Calculated properties

Within r2SCAN+U, Co-1212 (CoCu2O7Sr2Y) is found to have a bulk modulus divided by modulus of rigidity of 2.04, a longitudinal sound velocity of 6.16 km/s, a transverse sound velocity of 3.35 km/s, a v_m of 3.74 km/s, a Debye temperature of 476 K and a κ_L,min of 1.3 W/(m K). Ca3In4La (R-3m, rhombohedral) was studied in DFT (r2SCAN) (remark: metallic, and in good metals electrons carry most of the heat), where its bulk modulus divided by modulus of rigidity equals 1.97, its longitudinal sound velocity equals 3.69 km/s, its transverse sound velocity equals 2.03 km/s, its v_m equals 2.26 km/s, its Debye temperature equals 219 K and its κ_L,min equals 0.46 W/(m K). Within r2SCAN+rVV10, BaSe4Sn2Sr (P2/m, monoclinic) is found to have a bulk modulus divided by modulus of rigidity of 1.87, a longitudinal sound velocity of 3.95 km/s, a transverse sound velocity of 2.21 km/s, a v_m of 2.46 km/s, a Debye temperature of 235 K and a κ_L,min of 0.48 W/(m K). Within DFT (r2SCAN), Y6As2PSe3 (C2/m) (remark: metallic, and in good metals electrons carry most of the heat) is found to have a bulk modulus divided by modulus of rigidity of 1.53, a longitudinal sound velocity of 5.30 km/s, a transverse sound velocity of 3.14 km/s, a v_m of 3.47 km/s, a Debye temperature of 358 K and a κ_L,min of 0.77 W/(m K). Within r2SCAN+U, Mn2O3Br (Pnma) is found to have a bulk modulus divided by modulus of rigidity of 2.04, a longitudinal sound velocity of 5.71 km/s, a transverse sound velocity of 3.11 km/s, a v_m of 3.47 km/s, a Debye temperature of 432 K and a κ_L,min of 1.2 W/(m K). Sb2Sr2Zn (Cmc2_1, orthorhombic) was studied in r2SCAN+rVV10, where its bulk modulus divided by modulus of rigidity equals 1.72, its longitudinal sound velocity equals 3.65 km/s, its transverse sound velocity equals 2.09 km/s, its v_m equals 2.32 km/s, its Debye temperature equals 218 K and its κ_L,min equals 0.43 W/(m K). When Sb2Sr2Zn (P63/mmc) is measured, the longitudinal speed of sound is 3.767 km/s (polycrystal, 295 K, ultrasonic pulse), the transverse speed of sound is 2.174 km/s (polycrystal, 295 K, ultrasonic pulse) and the Debye temperature is 227 K (polycrystal, from elastic constants, from room-temperature ultrasonic sound velocities). antiperovskite BrNa3O was studied in DFT (r2SCAN), where its bulk modulus divided by modulus of rigidity equals 1.42, its longitudinal sound velocity equals 4.89 km/s, its transverse sound velocity equals 2.95 km/s, its v_m equals 3.26 km/s, its Debye temperature equals 366 K and its κ_L,min equals 0.85 W/(m K). Fe5La2Si4 (Fmmm, orthorhombic) was studied in DFT (r2SCAN) (remark: metallic, and in good metals electrons carry most of the heat), where its bulk modulus divided by modulus of rigidity equals 1.81, its longitudinal sound velocity equals 5.41 km/s, its transverse sound velocity equals 3.06 km/s, its v_m equals 3.40 km/s, its Debye temperature equals 396 K and its κ_L,min equals 0.98 W/(m K). Na2O5Os (Cc, monoclinic) was studied in DFT (r2SCAN), where its bulk modulus divided by modulus of rigidity equals 2.38, its longitudinal sound velocity equals 3.28 km/s, its transverse sound velocity equals 1.70 km/s, its v_m equals 1.91 km/s, its Debye temperature equals 236 K and its κ_L,min equals 0.64 W/(m K). Ca3BiO6 (R-3) was studied in DFT (r2SCAN) (remark: metallic, and in good metals electrons carry most of the heat), where its bulk modulus divided by modulus of rigidity equals 4.58, its longitudinal sound velocity equals 5.17 km/s, its transverse sound velocity equals 2.13 km/s, its v_m equals 2.41 km/s, its Debye temperature equals 289 K and its κ_L,min equals 0.86 W/(m K). Within r2SCAN+rVV10, ordered Sr2.5Ca0.5As2 (Immm, orthorhombic) is found to have a bulk modulus divided by modulus of rigidity of 2.17, a longitudinal sound velocity of 3.96 km/s, a transverse sound velocity of 2.12 km/s, a v_m of 2.37 km/s, a Debye temperature of 216 K and a κ_L,min of 0.43 W/(m K). CaCu2F9 (P321) was studied in DFT (r2SCAN), where its bulk modulus divided by modulus of rigidity equals 1.42, its longitudinal sound velocity equals 4.04 km/s, its transverse sound velocity equals 2.43 km/s, its v_m equals 2.69 km/s, its Debye temperature equals 345 K and its κ_L,min equals 0.92 W/(m K). Within DFT (r2SCAN), CaVMnP2 (I-4m2) (remark: metallic, and in good metals electrons carry most of the heat) is found to have a bulk modulus divided by modulus of rigidity of 2.01, a longitudinal sound velocity of 5.00 km/s, a transverse sound velocity of 2.73 km/s, a v_m of 3.05 km/s, a Debye temperature of 349 K and a κ_L,min of 0.86 W/(m K). In3ZnZr12 (P4/mmm, tetragonal) was studied in DFT (r2SCAN) (remark: metallic, and in good metals electrons carry most of the heat), where its bulk modulus divided by modulus of rigidity equals 1.88, its longitudinal sound velocity equals 4.87 km/s, its transverse sound velocity equals 2.72 km/s, its v_m equals 3.02 km/s, its Debye temperature equals 322 K and its κ_L,min equals 0.73 W/(m K). DyO2Rb (R-3m, rhombohedral) was studied in DFT (r2SCAN), where its bulk modulus divided by modulus of rigidity equals 1.70, its longitudinal sound velocity equals 4.85 km/s, its transverse sound velocity equals 2.78 km/s, its v_m equals 3.09 km/s, its Debye temperature equals 358 K and its κ_L,min equals 0.88 W/(m K). RhPdPt6 (P4/mmm) was studied in DFT (r2SCAN) (remark: metallic, and in good metals electrons carry most of the heat), where its bulk modulus divided by modulus of rigidity equals 3.01, its longitudinal sound velocity equals 4.34 km/s, its transverse sound velocity equals 2.08 km/s, its v_m equals 2.34 km/s, its Debye temperature equals 282 K and its κ_L,min equals 0.77 W/(m K). PtSn2Sr (P2_1/m, monoclinic) was studied in DFT (r2SCAN) (remark: metallic, and in good metals electrons carry most of the heat), where its bulk modulus divided by modulus of rigidity equals 2.68, its longitudinal sound velocity equals 3.55 km/s, its transverse sound velocity equals 1.77 km/s, its v_m equals 1.99 km/s, its Debye temperature equals 199 K and its κ_L,min equals 0.45 W/(m K). Within DFT (r2SCAN), FeIrPd (P4/nmm, tetragonal) (remark: metallic, and in good metals electrons carry most of the heat) is found to have a bulk modulus divided by modulus of rigidity of 2.30, a longitudinal sound velocity of 4.96 km/s, a transverse sound velocity of 2.60 km/s, a v_m of 2.91 km/s, a Debye temperature of 361 K and a κ_L,min of 0.98 W/(m K). AsF4KO (P2_1/c, monoclinic) was studied in DFT (r2SCAN), where its bulk modulus divided by modulus of rigidity equals 1.69, its longitudinal sound velocity equals 3.10 km/s, its transverse sound velocity equals 1.78 km/s, its v_m equals 1.98 km/s, its Debye temperature equals 243 K and its κ_L,min equals 0.63 W/(m K). Within DFT (r2SCAN), Ag4GaSn3Sr2 (P-4m2, tetragonal) (remark: metallic, and in good metals electrons carry most of the heat) is found to have a bulk modulus divided by modulus of rigidity of 3.27, a longitudinal sound velocity of 3.42 km/s, a transverse sound velocity of 1.59 km/s, a v_m of 1.80 km/s, a Debye temperature of 184 K and a κ_L,min of 0.44 W/(m K). Within r2SCAN+U, InO5PV (P-1, triclinic) is found to have a bulk modulus divided by modulus of rigidity of 1.72, a longitudinal sound velocity of 6.40 km/s, a transverse sound velocity of 3.67 km/s, a v_m of 4.07 km/s, a Debye temperature of 535 K and a κ_L,min of 1.5 W/(m K). Within DFT (r2SCAN), YMg5Ir (Cmcm) (remark: metallic, and in good metals electrons carry most of the heat) is found to have a bulk modulus divided by modulus of rigidity of 1.88, a longitudinal sound velocity of 4.71 km/s, a transverse sound velocity of 2.63 km/s, a v_m of 2.92 km/s, a Debye temperature of 312 K and a κ_L,min of 0.71 W/(m K). Within DFT (r2SCAN), Pd7AuGe2 (I4/mmm) (remark: metallic, and in good metals electrons carry most of the heat) is found to have a bulk modulus divided by modulus of rigidity of 3.41, a longitudinal sound velocity of 4.47 km/s, a transverse sound velocity of 2.05 km/s, a v_m of 2.31 km/s, a Debye temperature of 273 K and a κ_L,min of 0.75 W/(m K). Within DFT (r2SCAN), Cr3MgS8V (R3m, rhombohedral) is found to have a bulk modulus divided by modulus of rigidity of 2.09, a longitudinal sound velocity of 5.71 km/s, a transverse sound velocity of 3.08 km/s, a v_m of 3.44 km/s, a Debye temperature of 385 K and a κ_L,min of 0.93 W/(m K).